Calculated properties

We ran DFT (r2SCAN) on InAl7As7P in Cm (at 2 GPa) and found that its maximum distance from Al to its first-shell neighbors is 2.460 Å and its volume change is -2.479 %.
We ran r2SCAN+D3(BJ) on C₅H₄Br₂OS₂ in C2/c, monoclinic (at a pressure of 3 GPa) (remark: without LO-TO splitting) and found that its top zone-centre optical mode is 3221 cm-1.
When Xe in Fm3̄m, cubic (at a pressure of 4.5 GPa) is calculated with revTPSS, the CBM effective mass is 0.45 m_0.
When InBi in P4/mmm, tetragonal (at a pressure of 2 GPa) is calculated with DFT-PBEsol, the volume per atom is 28 Å^3/atom. When InBi (P4/nmm) at ambient pressure is measured, the volume is 29.88 Å³/atom (diffraction).
When Ag₂SnCl₆ in R3̄, rhombohedral is calculated with HSE06+D3(BJ), the volume per atom is 24 Å^3/atom.
We ran WC on MgCd₃Se₄ in C2/m, monoclinic and found that its electronic density of states near the Fermi level (within about 0.2 eV) is 0.119 states/eV per atom.
When BiCl₃ in Pmmn, orthorhombic is calculated with HSE06+BSE, the binding energy of the lowest Q = 0 exciton is 0.757 eV, the lowest bright exciton energy is 3.778 eV, the optical absorption threshold at 10 per micron is 3.825 eV, the R(589 nm) is 15.85 % and the n(589 nm) is 2.323.
When a 2D slab of GeSb₂Te₄ (+2% uniaxial strain along the shortest lattice vector) is calculated with MACE-MPA-0 (machine-learned potential), the ΔE vs. the undeformed cell is 1.596 meV/atom and the uniaxial stress (tension positive) is 1.101 N/m.
When CsPbInCl₆ in P312, trigonal (under biaxial strain of +0.75% in the (0001) plane) is calculated with PBEsol+D3(BJ), the theoretical E_gap is 3.4 eV.
We ran DFT (r2SCAN) on Cu₂ZnGeS₄ in Ama2, orthorhombic (under biaxial strain of +1.5% in the (100) plane) and found that its volume per atom is 19 Å^3/atom.
When Zr₄Ta₂SiC₄ in C2/m, monoclinic is calculated with v2-sregTM, the theoretical E_gap is 0.0 eV.
We ran DFT (LDA) on Nb4Mn in I4/m (on the lattice of V4Mn) and found that its electronic density of states near the Fermi level (within about 0.2 eV) is 0.626 states/eV per atom.
We ran PET-OMAD-S (machine-learned potential) on CuCN₂ in R3̄m, rhombohedral and found that its volume per atom is 10 Å^3/atom. When CuCN2 (Cmcm) is measured, the volume is 10.86 Å³/atom (diffraction).
We ran LDA (VWN) on AuNi₂InSb in P3m1, trigonal and found that its theoretical E_gap is 0.0 eV.
When HfZr₃Mo₂Si₄ in Amm2, orthorhombic (under biaxial strain of -1% in the (001) plane) is calculated with DFT (r2SCAN), the volume per atom is 17 Å^3/atom.
We ran hybrid DFT (HSE06) on SrRhO₆Cl in P312, trigonal (remark: doubtful: two programs disagree under PBEsol) and found that its volume per atom is 12 Å^3/atom.